With r²SCAN, we obtain for C40 titanium disilicide (P6222, #180) (under uniaxial strain of +0.5% in the [1-100] direction) a cell volume per atom of 14.0 Å³/atom. As measured, unstrained TiSi2 (Fddd) has a volume of 14.14 Å³/atom (diffraction). Calculations on Sr4As2O (I4mm) with HSE06 yield a theoretical band gap of 1.82 eV. With r²SCAN, we obtain for SrAl6 (P4/mmm, #123) (keeping the SrGa6 lattice) an average nearest-neighbor distance ⟨d_NN⟩ of 2.601 Å and a mean first-shell distance ⟨R⟩ for the Al site of 2.551 Å. Calculations on Ti4CuNi (P4/mmm) (at 8 GPa) with PBEsol+DMFT yield a maximum dynamically screened moment of a d shell in the paramagnetic state of 0.091 μ_B, a largest instantaneous d-shell magnetic moment of 1.672 μ_B and a ratio of the quasiparticle effective mass to the band mass of 1.201.